DFT results

Task: estimate the HSE06@PBE result for K2TaNbS6 (No. 6).
Answer: theoretical band-gap energy 1.07 eV

Q: What does LDA give for Sn substituting for Sb in Al2SbBi (R3m) (1 in 7)?
A: The unit-cell parameter a is 4.364 angstrom, the cell length c is 21.59 angstrom, the average of the 4 shortest interatomic distances from the doping site is 2.617 angstrom and the atomic volume change ΔΩ/Ω0 is 0.114 %.

Q: What does r2SCAN give for a (001)-oriented manganese molybdate surface (No. 13) (thickness t = 7.1 Å) (remark: not the ground state)?
A: The vacuum work function is 4.82 eV.

Task: estimate the PBE+D3(BJ) result for an atomically thin sheet of Bi3SbTe6 (No. 6) (1 layer thick).
Answer: ionization potential 5.22 eV

Task: estimate the r2SCAN result for the V_Ta^0 defect in WTaS4 (No. 187) (24-atom simulation cell).
Answer: average DOS within approximately ±0.4 eV of the Fermi level 0.278 states/eV per atom

Task: estimate the PBE+D3(BJ) result for the (11-20) surface of In2GaSbAs2 (P3m1) (8.8 Å film).
Answer: electron affinity (EA) 3.98 eV

Task: estimate the PBEsol result for tetragonal STO.
Answer: unit-cell parameter a 5.489 angstrom, cell length c 7.814 angstrom, mass density 5.177 g/cc, avg. NN distance rNN 2.085 angstrom and smallest interatomic separation 1.951 angstrom
When it is measured, a = 5.507, c = 7.796 Å (50 K). When SrTiO3 (isometric, Pm-3m) is measured, the density is 5.13 g/cm³ (single crystal).

Q: What does PET-MAD-S 1.6 (machine-learned potential) give for CsCl-type LaMg?
A: The longitudinal wave speed cL in a polycrystal is 3.584 km s⁻¹, the vt (polycrystal) is 1.951 km s⁻¹ and the Debye temperature from elastic wave velocities is 205.0 K.

Task: estimate the HSE06 result for the V_Te^0 defect (3-fold site) in a sheet of antimony(III) telluride (35-atom simulation cell) (remark: doubtful).
Answer: theoretical width of the largest electronic gap close to EF 0.489 eV

Task: estimate the PET-OMat-S (machine-learned potential) result for a (001)-oriented rock-salt scandium mononitride surface (No. 225) (thickness t = 11.3 Å).
Answer: E_surf 1.17 J m⁻²

Q: What does LDA give for an atomically thin sheet of 3R-tungsten disulphide (5-layer slab)?
A: The theoretical band-gap energy is 0.86 eV.
In experiments on WS2 (R3m), the optical gap is 2.12 eV (nanostructure, 1 layer, 12 K, reflection contrast).

Task: estimate the SCAN result for a (001)-oriented AuCuSn2 surface (No. 58) (thickness t = 8.7 Å).
Answer: vacuum work function 4.57 eV

Q: What does HSE06@PBE give for the (0001) surface of low quartz (silicon dioxide) (thickness t = 7.3 Å)?
A: The theoretical band-gap energy is 5.52 eV.
As measured, bulk SiO2 (quartz, P3121) has a band gap of 9.0 eV (approximate).

Task: estimate the PBEsol+D3(BJ) result for an atomically thin sheet of InGaSeTe (remark: doubtful).
Answer: ionization potential 4.84 eV

Task: estimate the PET-OMAD-S (machine-learned potential) result for a (11-20)-oriented Au2AgSn surface (No. 187) (thickness t = 4.2 Å).
Answer: E_surf 0.78 J m⁻²

Q: What does EAM (force field) give for a (010)-oriented ordered TaW0.5Mo0.5 surface (No. 71) (thickness t = 6.9 Å)?
A: The E_surf is 2.20 J m⁻².

Task: estimate the PBEsol result for the Co_Ge^0 defect in YCo2Ge2 (No. 139) (25-atom simulation cell) (remark: doubtful: the average over energy may be far from the value at the Fermi level itself, and can even change the other way).
Answer: average DOS within approximately ±0.4 eV of the Fermi level 0.787 states/eV per atom

Task: estimate the PBE result for chalcopyrite copper gallium selenide (No. 122).
Answer: mean atomic volume 22.8 A^3/atom
Experiment gives it a volume of 21.76 Å³/atom (293 K, diffraction).

Task: estimate the PBEsol result for the (001) surface of CoNi (Pmmn) (4.3 Å film).
Answer: vacuum work function 4.29 eV

Task: estimate the PET-MAD-S 1.6 (machine-learned potential) result for SrCaTi2O6 (No. 121) (remark: doubtful: the cell and its end members may not have kept one structure).
Answer: ΔE_mix vs. I4/mcm SrTiO3 and I4/mcm CaTiO3 7.721 meV per atom

Task: estimate the LDA result for the Sc_Al defect (site 1 of 5) in GaAl5N3P3 (No. 8) (substituted fraction x = 1/15) (remark: doubtful: it includes the strain energy of another functional's geometry).
Answer: substitutional energy -1.05 eV

Task: estimate the vdW-DF-cx result for Sr2HfTiO6 (No. 225).
Answer: enthalpy of formation -3.56 eV atom⁻¹

Task: estimate the HSE06 result for SnSiS4 (I-4).
Answer: theoretical band-gap energy 3.35 eV

Q: What does PBEsol give for BaPbZr2O6 (Amm2)?
A: The unit-cell parameter a is 8.317 angstrom, the b-axis length is 5.881 angstrom and the cell length c is 5.952 angstrom.